Simulation summary

orthorhombic ZnIn2O4 (#74) by r2SCAN+D4 → average volume per atom 12.5 Å3/atom
V3Pd4 (P6/mmm) by DFT-r2SCAN → phonon-limited basal-plane resistivity at 300 K 34.89 micro-ohm cm, c-axis electron-phonon resistivity at 300 K 28.22 micro-ohm cm, e-ph coupling constant 0.602, electron MFP at 300 K 3.711 nm
cubic RuIr3 (#221) by PBEsol+DMFT → long-time d-shell moment in the paramagnet (maximum over sites) 0.124 μB, max. d-shell μ_inst 1.564 μB, QP mass enhancement 1.062
rhombohedral V2PdN (#166) by DFT-PBEsol → lowest optical-branch frequency at the BZ center (negative for an imaginary mode) 76.62 1/cm, phonon-limited basal-plane resistivity at 300 K 17.08 micro-ohm cm, c-axis electron-phonon resistivity at 300 K 36.16 micro-ohm cm, e-ph coupling constant 0.553, electron MFP at 300 K 3.842 nm
AgCu2SbTe4 (I-42m), -0.75% biaxial strain in the (110) plane by MACE-MPA-0 (machine-learned potential) → lowest optical-branch frequency at the BZ center (negative for an imaginary mode) 38.82 1/cm
tetragonal PbGe3 (#122) by DFT-r2SCAN (remark: without LO-TO splitting) → highest phonon wavenumber at q = 0 (without LO–TO splitting) 264 1/cm
hexagonal Ti3MoN4 (#187) by DFT-PBEsol → compression modulus 306 GPa
4H hexagonal Ag, -2% biaxial strain in the (0001) plane by DFT-HSE06 → average volume per atom 17.3 Å3/atom; vs measured: unstrained Ag (P63/mmc): volume = 18.04 Å³/atom (diffraction)
cubic LiVCoAl (#216), -1.2% biaxial strain in the (001) plane by PET-OMat-S (machine-learned potential) → lowest optical-branch frequency at the BZ center (negative for an imaginary mode) 233.7 1/cm
monoclinic In2O3 (#12), -1.5% uniaxial strain along [100] by DFT-HSE06 → calculated Eg (direct) 2.253 eV, elastic strain energy 0.814 meV/atom, stress along the uniaxial loading direction (positive for tension) -1.409 GPa; vs measured: unstrained In2O3 (cubic bixbyite, Ia-3): band gap = 2.9 eV
tetragonal Sr2Ca2Sb2S (#139) by GLLB-SC → electron effective mass m* 0.32 m₀
zinc-blende GaN (F-43m), at 6 GPa by DFT-PBEsol → average volume per atom 11.0 Å3/atom; vs measured: GaN (P63mc) at ambient pressure: volume = 11.52 Å³/atom (diffraction)
Al4GaN3O3 (Pmm2) by DFT-HSE06 → E_f -1.98 eV/atom
rhombohedral Hf2S3 (#166) by rev-vdW-DF2 (remark: without LO-TO splitting) → highest phonon wavenumber at q = 0 (without LO–TO splitting) 367 1/cm
hexagonal PtAg5 (#187) by DFT-r2SCAN → cell length a 2.850 Å, lattice constant c 14.32 Å, volumetric mass density 12.10 g cm⁻³, average nearest-neighbor distance 2.850 Å
cubic ZrAuCuAl (#216) by DFT-HSE06 → calculated VBM–CBM gap 0.00 eV
cubic AgCr4NiTe8 (#216) by DFT-r2SCAN (remark: doubtful) → E_f -0.36 eV/atom
Nb3Ge5As (C2) by DFT-PBEsol (remark: without LO-TO splitting) → highest phonon wavenumber at q = 0 (without LO–TO splitting) 266 1/cm
hexagonal AuB3 (#187), on the lattice of IrB3 by DFT-HSE06 → calculated VBM–CBM gap 0.00 eV
monoclinic Tl2MoO2S2 (#15), on the lattice of K2MoO2S2 by DFT-HSE06 → calculated Eg (direct) 2.818 eV
BaSiF6 (Fm-3m) by DFT-r2SCAN → lowest optical-branch frequency at the BZ center (negative for an imaginary mode) -30.81 1/cm, average electronic part of the relative permittivity 1.747, mean long-wavelength refractive index 1.322, birefringence n∥ − n⊥ relative to the optic axis 0.000
hexagonal TiMoCN (#174) by BEEF-vdW → E_f -0.45 eV/atom
hexagonal ZrZnIn (#194) by r2SCAN+rVV10 → calculated VBM–CBM gap 0.00 eV
CuAlSn2O6 (R3) by DFT-HSE06 → compression modulus 182 GPa
tetragonal CsPbI3 (#140) by DFT-PBEsol → average volume per atom 47.1 Å3/atom; vs measured: CsPbI3 (Pnma): volume = 47.46 Å³/atom (295 K, diffraction)
cubic Ca2PdRh (#225), on the lattice of Ca2PdAu by OFR2 (remark: doubtful) → average vF 6.646 10⁵ m/s
theta-TaN (#187), -1.5% biaxial strain in the (10-10) plane by MS-B86bl → DOS near EF (about ±0.2 eV) 0.027 states/eV per atom, elastic strain energy 13.01 meV/atom, mean in-plane stress σ∥ (positive = tensile) -12.78 GPa
triclinic Nb3Mo2WRu3Ni3 (#2) by DFT-r2SCAN → calculated VBM–CBM gap 0.00 eV
In2Ga2AlN5 (R3m) by DFT-r2SCAN → average volume per atom 12.8 Å3/atom
tetragonal Fr2ZnF5 (#123), -2% uniaxial strain along [110] by optB88-vdW (remark: doubtful: the average over energy may be far from the value at the Fermi level itself, and can even change the other way) → DOS near EF (about ±0.2 eV) 0.894 states/eV per atom
Hf4V3MoGa4 (I-42m) by PET-OMat-S (machine-learned potential) → shear modulus (VRH average) 41.02 GPa, Young's modulus (Voigt–Reuss–Hill average) 112.2 GPa, highest Γ-point phonon frequency of the simulation cell 268.5 1/cm, enthalpy of mixing ΔH_mix from the P4/nmm end members HfVGa and HfMoGa -12.90 meV/atom, νH 0.368, longitudinal wave velocity of the polycrystalline aggregate 4.424 km s⁻¹
orthorhombic VAg (#51) by DFT-PBEsol → DOS near EF (about ±0.2 eV) 0.937 states/eV per atom, average vF 2.773 10⁵ m/s, shear modulus (VRH average) 43.85 GPa, Young's modulus (Voigt–Reuss–Hill average) 120.7 GPa, ħω_p (directional average) 4.025 eV, direction-averaged ρλ 10.86 10⁻¹⁶ Ω m²